First-principles data

Task: estimate the GW (G₀W₀@r2SCAN) result for a sheet of LiH2N (C2/c) (3 layers) (remark: doubtful).
Answer: theoretical band gap 5.9 eV

Task: estimate the GGA-PBEsol result for the (10-10) surface of CrRu2 (P63/mmc) (3.6 Å film).
Answer: work function 4.3 eV

Q: What does HSE03 give for a neutral S-on-Ge antisite in monoclinic Sc₆Ge₂PS₃ (No. 12) (36-atom cell)?
A: The density of states within about 0.4 eV of the Fermi level is 0.252 states/eV per atom.

Task: estimate the MACE-MPA-0 (machine-learned potential) result for orthorhombic K₂AuAgO₄ (No. 38).
Answer: volume 21 Å³/atom

Task: estimate the r2SCAN+D3(BJ) result for the (10-11) corundum-type V₂O₃ surface (No. 167) (4.0 Å film).
Answer: net moment 0.4 μB/atom

Q: What does r²SCAN give for the (010) orthorhombic Ag₂SbS₃ surface (No. 44) (11.8 Å film)?
A: The mean distance to the nearest neighbour is 2.457 Å, the distance between the film's outermost nuclei is 9.923 Å and the shortest distance between two atoms is 2.377 Å.

Task: estimate the optB88-vdW result for the (100) surface of Pd4Au2Cu5 (C2/m) (19.2 Å film).
Answer: theoretical band gap 0.0 eV

Task: estimate the HSE result for the (11-20) rhombohedral CaZn surface (No. 166) (6.5 Å film).
Answer: density of states within about 0.2 eV of the Fermi level 0.679 states/eV per atom

Q: What does HSE give for the (110) tetragonal Ca₃ZrPd₄ surface (No. 123) (4.8 Å film)?
A: The theoretical band gap is 0.0 eV.

Q: What does HSE06+D3(BJ) give for a neutral Te vacancy (site 1 of 2) in Sb4Te2Se (C2/m) (42-atom cell, from the pure elements) (remark: doubtful: it includes the strain energy of another functional's geometry)?
A: The defect formation energy is 2.2 eV.

Task: estimate the GGA-PBEsol result for a Cd-for-Hf substitution in orthorhombic HfCoSi (No. 62) (1 in 8).
Answer: density of states within about 0.4 eV of the Fermi level 0.685 states/eV per atom

Task: estimate the DD-RSH-CAM result for a S-for-Se substitution in orthorhombic AgSe₂NbO₇ (No. 63) (1 in 8).
Answer: theoretical widest gap near the Fermi level 4.106 eV and theoretical gap between filled and empty levels 4.106 eV
In experiments on undoped AgSe2NbO7 (Cmcm), the band gap is 3.12 eV (powder, 295 K, diffuse reflectance).

Q: What does optPBE-vdW give for a 2D sheet of monoclinic Sn₄PtS₅Se₅ (No. 8) (1 layer) (remark: doubtful)?
A: The electron affinity is 5.1 eV.

Q: What does GGA-PBEsol give for the (110) monoclinic BaZrWN₄ surface (No. 11) (8.0 Å film) (remark: doubtful: the cells may differ in a second way, such as a distortion that only some of them made, so their differences needn't come from the stated change)?
A: The ionization energy is 3.8 eV.

Task: estimate the r²SCAN result for an Al-for-B substitution in tetragonal W₂B (No. 140) (1 in 8).
Answer: substitution energy 2.1 eV

Q: What does r²SCAN give for hexagonal ScVB₄ (No. 191)?
A: The volume is 9 Å³/atom.

Task: estimate the r²SCAN result for monoclinic KNa₂H₃Cl₆ (No. 12).
Answer: energy of mixing from KHCl2 and NaHCl2 in the R-3m structure 3.860 meV/atom

Task: estimate the HSE result for hexagonal ordered Sn₀.₅Ge₀.₅ (No. 186).
Answer: theoretical band gap 0.0 eV

Task: estimate the optB86b-vdW result for a neutral Ru vacancy (next to 4 Nb and 4 Ti) in Ti3TaNb2Ru6 (P-3m1) (36-atom cell, from the pure elements) (remark: doubtful: it includes the strain energy of another functional's geometry).
Answer: defect formation energy 1.3 eV

Task: estimate the LDA result for the (11-20) hexagonal Ti₄CrAlN₂ surface (No. 187) (4.4 Å film).
Answer: density of states within about 0.2 eV of the Fermi level 0.858 states/eV per atom and largest spin moment on one atom 0.009 μB

Q: What does r²SCAN give for orthorhombic Cs₂CaI₃Cl (No. 71) (remark: doubtful)?
A: The hole mass (harmonic mean over directions) is 1.597 m_e.

Task: estimate the r2SCAN+rVV10 result for Re substituting for As (6-fold site) in As2Se3 (C2/m) (1 in 12).
Answer: lattice constant a 13.50 Å, lattice constant b 3.740 Å, lattice constant c 9.455 Å, mean distance from the doped site to its 6 nearest neighbours 2.529 Å and change in volume per atom -1.870 %

Q: What does GGA-PBEsol give for the (001) scheelite HoVO₄ surface (11.1 Å film)?
A: The net moment is 0.7 μB/atom.

Q: What does r²SCAN give for a neutral vacancy on the Zr sublattice (site 3 of 4) in orthorhombic HfZr₅N₃ (No. 65) (36-atom cell, from the pure elements)?
A: The defect formation energy is 4.1 eV.